Compound & Space group & Case & Theory & Remark & Calculated bandgap [eV] & experiment \\
\hline
Pb5CdSe3Te3 & P3m1 & -4.5% biaxial strain in the (11-20) plane, other dimensions held & HSE & - & 0.7 & - \\
CuAlOSe & P4/nmm, no. 129 & under an applied pressure of 1 GPa & HSE & - & 0.0 & - \\
RuNi$_2$Pt$_2$Pd & P4/mmm, no. 123 & - & WC & - & 0.0 & - \\
Ba$_3$SSe$_2$ & P-3m1, no. 164 & biaxial ε$_∥$ = +2%, (11-20) plane & evGW0@PBEsol & - & 3.5 & - \\
HgZn4SeTe4 & Cm & at 3 GPa & CAM-B3LYP & - & 4.4 & - \\
Pd$_3$Se$_4$ & Fd-3m, no. 227 & - & HSE & - & 0.0 & - \\
CoAg$_3$Au$_3$In$_5$ & P3m1, no. 156 & - & GGA-PBEsol & - & 0.0 & - \\
rhombohedral perovskite LaGaO$_3$ & - & shear strain of +1.8% between the [0001] and [1-100] directions & r²SCANh & - & 5.3 & unstrained LaGaO3 (Pnma): band gap 4.4 eV \\
CoRu$_2$ & Cmcm, no. 63 & - & HSE & - & 0.0 & - \\
MoCl6 & P-31m & at 0.5 GPa & HSE06+D3 & - & 1.9 & - \\
BaLa$_2$Ir & R-3m, no. 166 & biaxial ε$_∥$ = -1%, (0001) plane & HSE & - & 0.0 & - \\
Pt2HgSn4 & R-3m & - & OFR2 & - & 0.0 & - \\
Ge$_2$TiSnO$_6$ & Fm-3m, no. 225 & - & PBEsol+U & - & 1.8 & - \\
Zn$_3$Ga$_2$Se$_6$ & R3, no. 146 & - & HSEsol & - & 2.1 & - \\
VRuCoCd & P4mm, no. 99 & - & PBEsol+DMFT & - & 0.0 & - \\
LaNi7O12 & Im-3 & at 3 GPa & HSE & - & 0.0 & - \\
Pt$_5$Ag & P4/mmm, no. 123 & biaxial ε$_∥$ = +1.6%, (100) plane & HSE & - & 0.0 & - \\
fcc Ar & Fm-3m, no. 225 & under an applied pressure of 4 GPa & LDA & - & 8.9 & Ar (Fm-3m) at ambient pressure: band gap 14.16 eV (limit of the j=3/2 exciton series) \\
BeHg$_2$ZnTe$_4$ & R3m, no. 160 & - & GGA-PBEsol & doubtful: the gap is so narrow that the bands may be crossed or inverted & 0.0 & - \\
alpha-MoO$_3$ & - & +2.4% biaxial strain parallel to (010), zero out-of-plane strain & r²SCAN+rVV10 & - & 2.6 & unstrained MoO3 (orthorhombic alpha-MoO3, Pnma): band gap 3.2 eV \\
Cu$_2$Al$_9$ & P2$_1$/c, no. 14 & shear strain of +6.75% between the [010] and [100] directions & AM05 & - & 0.0 & - \\
Hf2TiSe3Te3 & Cm & - & rev-vdW-DF2 & - & 0.0 & - \\
Hf5ZrZn2O2 & Amm2 & at 8 GPa & r²SCAN+SOC & - & 0.0 & - \\
RuCo$_2$CuAl$_4$ & I4/mmm, no. 139 & biaxial ε$_∥$ = +1.5%, (001) plane & r²SCAN & - & 0.0 & - \\
C$_4$H$_9$NO$_4$S & Pc, no. 7 & - & HSE06+D3 & - & 5.5 & - \\
Ca$_2$TeCl$_2$ & P-3m1, no. 164 & - & DD-r²SCANH & - & 4.4 & - \\
Pb$_2$Sn$_2$MgTe$_5$ & R3m, no. 160 & - & GGA-PBEsol & - & 0.3 & - \\
Ni$_3$P$_2$ & P4/mbm, no. 127 & under an applied pressure of 6 GPa & GGA-PBEsol & - & 0.0 & - \\
RaTiF$_6$ & R-3m, no. 166 & - & HSE & - & 6.7 & - \\
RbMg4Sb3 & P4/mmm & - & QSGW & - & 1.6 & - \\
Ba$_2$BiAsO$_6$ & R-3, no. 148 & with the lattice vectors of Ba$_2$BiSbO$_6$ & r²SCAN & doubtful & 1.8 & - \\
C$_{28}$F$_{14}$S$_2$ & P-1, no. 2 & - & HSE06+D3 & - & 2.3 & - \\